DFT results

Compound, Symmetry, Method, Mean atomic volume [A^3/atom], experimental value
Al₃AsSb₂, Cm, DFT-PBEsol, 27.1, -
CdO, Fm-3m, vdW-DF-cx, 13.1, volume 12.95 Å³/atom (diffraction)